Simulation summary

According to HSE06, SeO2 in Ima2 has a calculated band gap of 4.09 eV.

According to HSE03, ScCoIr2B2 in Cccm (-1% biaxial strain in the (010) plane) has a calculated band gap of 0.00 eV.

At the optB86b-vdW level, RhW in #51 shows a calculated band gap of 0.00 eV. In experiments on RhW (phase not stated), the band gap is 0 eV (a metal, no gap).

According to mBEEF, TiSi2-type Al2Ru (-1.5% uniaxial strain along [010]) has a calculated band gap of 0.16 eV. In experiments on unstrained Al2Ru (Fddd), the band gap is 0.3 eV (polycrystal, 95% dense, Arrhenius fit of resistivity above 500 K).